Calculated properties

According to r2SCAN+rVV10, Y2ScTe (Amm2) has a volume-normalised absorption cross-section of a small spherical particle in water over 400–700 nm of 23 μm²/μm³ and a volume-normalised absorption cross-section of a small spherical particle in water over 700–1350 nm of 5.8 μm²/μm³.
According to HSE06, vanadium sesquioxide (#2) has a calculated E_g^dir of 2.58 eV. In the lab, V2O3 (C2/c) shows a band gap of 0.6 eV (at an unstated temperature).
At the r2SCAN+rVV10 level, AgNaCsI₃ (#11) shows a mean Cs Bader volume of 39.3 Å3, a mean Na Bader volume of 10.3 Å3, a mean Ag Bader volume of 22.6 Å3 and a mean I Bader volume of 52.4 Å3.
According to r2SCAN, Ag4Al3 (Immm) (remark: metallic, and in good metals electrons carry most of the heat) has a bulk modulus divided by modulus of rigidity of 2.80, a v_l of 4.59 km/s, a S-wave velocity V_S of 2.26 km/s, a mean sound speed of 2.53 km/s, a Debye temperature (Θ_D) of 297 K and a lower limit of lattice thermal conductivity of 0.79 W/m-K.
At the r2SCAN level, HfH2Po (R3m) shows an in-plane (ab) hole effective mass of 0.20 m_e and a c-axis hole effective mass of 0.65 m_e.
According to r2SCAN, Zn₉Co₂La (#141) has a resistivity–mean free path product along the worst axis of 45.3 ×10⁻¹⁶ Ω m².
According to r2SCAN, La3YMg (C2/m) has a shear modulus of elasticity of 16.8 GPa, an elastic modulus (E) of 42.2 GPa, a Poisson's ratio ν of 0.26, a theoretical density of 5.11 g cm⁻³, a bulk modulus (K) of 29.0 GPa and a universal elastic anisotropy index of 1.9.
At the r2SCAN level, AlInZn₂Zr₂ (#187) shows a Re(ε) at 633 nm of 4.1 and an imaginary relative permittivity (2nk) at 633 nm of 19.
At the r2SCAN level, RbTe2O6 (Fd-3m) (remark: metallic, and in good metals electrons carry most of the heat) shows a bulk modulus divided by modulus of rigidity of 1.95, a v_l of 6.16 km/s, a S-wave velocity V_S of 3.40 km/s, a mean sound speed of 3.79 km/s, a Debye temperature (Θ_D) of 451 K and a lower limit of lattice thermal conductivity of 1.2 W/m-K.
At the r2SCAN level, Sb₅O₁₀P (#19) shows a V/N of 15.4 Å^3/atom. Experiment gives Sb5O10P (P212121) a volume of 15.06 Å³/atom (diffraction).
According to r2SCAN+U+rVV10, NiTeO4 (P2/m) has a modulus of the Ni atomic spin moment with SO coupling of 1.69 Bohr magnetons.
According to r2SCAN, TiZr₃Sr₄O₁₂ (#2) has a distance between the nearest titanium and oxygen atoms of 1.99 Å, a distance between the nearest zirconium and oxygen atoms of 2.06 Å and a distance between the nearest strontium and oxygen atoms of 2.51 Å.
According to r2SCAN+rVV10, Pt₂Ba₃ (#166) has a reflectance (λ = 450 nm) of 34 %, a reflectance (λ = 550 nm) of 25 %, a reflectance (λ = 633 nm) of 23 % and a reflectance (λ = 650 nm) of 23 %.
According to r2SCAN shifted to the HSE06 gap, InCr5Se8 (C2/m) has a calculated offset of the absorption onset above the band gap of 0.30 eV, a photon energy hν at the 10 per micron onset of direct absorption of 1.34 eV, a direct absorption coefficient at 589 nm of 31 per μm and a theoretical maximum power conversion efficiency of a 0.5 μm thick solar cell from direct absorption of 22.6 %.
According to r2SCAN, NiLa₂Si₂ (#12) has a distance between the nearest nickel and silicon atoms of 2.40 Å, a distance between the nearest lanthanum and nickel atoms of 2.99 Å and a distance between the nearest lanthanum and silicon atoms of 3.00 Å.
At the r2SCAN+rVV10 level, C₁₆H₁₁NOS₂ (#2) shows a ΔE_f of -0.01 eV per atom.